As measured, ReO3 (Pm-3m) has a volume of 13.02 Å³/atom (diffraction). cubic ReO$_{3}$ was studied in PET-MAD-S 1.6 (machine-learned potential), where its cell volume per atom equals 13.1 Å3/atom. Within rev-vdW-DF2, Cu$_{3}$GeO$_{4}$ (space group Cm, no. 8) is found to have a cell volume per atom of 11.2 Å3/atom. In experiments on La2NiO4 (I4/mmm), the volume is 13.52 Å³/atom (diffraction). Within DFT (PBE), high-temperature tetragonal La$_{2}$NiO$_{4}$ is found to have a cell volume per atom of 14.6 Å3/atom. In the lab, unstrained Cs2TiGe3O9 (P63/m) shows a volume of 15.46 Å³/atom (diffraction). Within DFT (PBE), Cs2TiGe3O9 (space group P63/m) (-0.75% biaxial strain in the (0001) plane) is found to have a cell volume per atom of 16.1 Å3/atom. Experiment gives AuLi3 (Fm-3m) a volume of 15.64 Å³/atom (diffraction). Within r2SCAN meta-GGA, AuLi3 (space group Pm-3m) is found to have a cell volume per atom of 15.4 Å3/atom. ordered Si$_{0.5}$Ge$_{0.5}$ (space group Cm, no. 8) (+0.8% (001) biaxial strain) was studied in CHGNet 0.3.0 (machine-learned potential), where its cell volume per atom equals 22.2 Å3/atom. Within RPBE, zinc-blende Sn$_{0.5}$Ge$_{0.5}$ is found to have a cell volume per atom of 31.1 Å3/atom. KNbH$_{3}$ (space group Pm-3m, no. 221) was studied in PET-OMat-S (machine-learned potential), where its cell volume per atom equals 13.4 Å3/atom. AuCoSn2 (space group P3m1) was studied in PET-MAD-S 1.6 (machine-learned potential), where its cell volume per atom equals 19.5 Å3/atom. Within r2SCAN meta-GGA, ordered Ge$_{0.125}$Si$_{0.875}$ (space group R3, no. 146) (+0.8% (0001) biaxial strain) is found to have a cell volume per atom of 18.9 Å3/atom. ordered Mg$_{0.5}$Zn$_{2.5}$Sb$_{2}$ (space group P-42m, no. 111) (at p = 1.5 GPa) was studied in DFT (PBE), where its cell volume per atom equals 25.6 Å3/atom. Within r2SCAN+D3(BJ), ordered GaTe$_{0.5}$Se$_{0.5}$ (space group P3m1, no. 156) (-1.6% (0001) biaxial strain) is found to have a cell volume per atom of 26.7 Å3/atom. HfTiN (space group Cmmm) (-1.5% uniaxial strain along [100]) was studied in r2SCAN meta-GGA, where its cell volume per atom equals 13.7 Å3/atom. Within DFT (PBE), Zr$_{2}$VRe$_{3}$ (space group P6$_{3}$/mmc, no. 194) is found to have a cell volume per atom of 17.3 Å3/atom. Within PET-OMat-S (machine-learned potential), Ga$_{2}$NP (space group R3m, no. 160) is found to have a cell volume per atom of 16.1 Å3/atom. MoHfP$_{2}$ (space group P-3m1, no. 164) (under uniaxial strain of +3.6% in the [11-20] direction) was studied in optB88-vdW, where its cell volume per atom equals 16.6 Å3/atom. ordered AlSb$_{0.25}$As$_{0.75}$ (space group P-43m, no. 215) (under uniaxial strain of -3% in the [001] direction) was studied in GFN1-xTB (tight binding), where its cell volume per atom equals 22.5 Å3/atom. Within DFT (PBE), Au$_{3}$Cu$_{3}$Sn$_{2}$ (space group P-6m2, no. 187) is found to have a cell volume per atom of 17.7 Å3/atom. Within MACE-MPA-0 (machine-learned potential), BaPbHf$_{2}$O$_{6}$ (space group P4/mmm, no. 123) is found to have a cell volume per atom of 14.6 Å3/atom. Within DFT (PBE), Ga$_{6}$AsN$_{5}$ (space group P31m, no. 157) (+0.8% (0001) biaxial strain) is found to have a cell volume per atom of 13.5 Å3/atom. CoTiAl$_{2}$ (space group R3m, no. 160) was studied in DFT (PBEsol), where its cell volume per atom equals 14.5 Å3/atom. BaZr$_{2}$O$_{5}$ (space group C2/m, no. 12) was studied in SevenNet-0+D3(BJ) (machine-learned potential), where its cell volume per atom equals 15.5 Å3/atom. Pb2NbHfO6 (space group P4/mmm) was studied in SevenNet-l3i5 (machine-learned potential), where its cell volume per atom equals 14.2 Å3/atom. Within MACE-MPA-0 (machine-learned potential), CuInSSe (space group I2$_{1}$2$_{1}$2$_{1}$, no. 24) (-3% (001) biaxial strain) is found to have a cell volume per atom of 23.1 Å3/atom. CoNiO3 (space group R-3) (-1.5% biaxial strain in the (0001) plane) was studied in CHGNet 0.3.0 (machine-learned potential), where its cell volume per atom equals 9.4 Å3/atom. Si3C2Ge (space group Imm2) was studied in DFT (PBEsol), where its cell volume per atom equals 12.9 Å3/atom. ordered Ta$_{0.5}$Nb$_{0.5}$N (space group Ama2, no. 40) (-1.6% (100) biaxial strain) was studied in DFT (PBE), where its cell volume per atom equals 10.7 Å3/atom. Experiment gives unstrained Na6ZnSn2 (C2/m) a volume of 28.26 Å³/atom (293 K, diffraction). Na$_{6}$ZnSn$_{2}$ (space group C2/m, no. 12) (-0.8% (010) biaxial strain) was studied in DFT-LDA, where its cell volume per atom equals 25.4 Å3/atom. Within PET-OMAD-S (machine-learned potential), ScGaO3 (space group R32) (at 4 GPa) is found to have a cell volume per atom of 10.4 Å3/atom. As measured, Fe2O3 (C2/c) has a volume of 10.07 Å³/atom (293 K, diffraction). Within DFT (PBEsol), Fe2O3 (space group R-3c) is found to have a cell volume per atom of 8.5 Å3/atom. Experimentally, unstrained NiTe (P63/mmc) has a volume of 18.15 Å³/atom (diffraction). NiAs-type NiTe (space group P63/mmc) (+0.5% biaxial strain in the (0001) plane) was studied in PW91, where its cell volume per atom equals 19.0 Å3/atom. Within r2SCAN meta-GGA, Y$_{2}$Ti$_{2}$O$_{5}$Te$_{2}$ (space group I4/mmm, no. 139) (at p = 4 GPa) is found to have a cell volume per atom of 17.1 Å3/atom.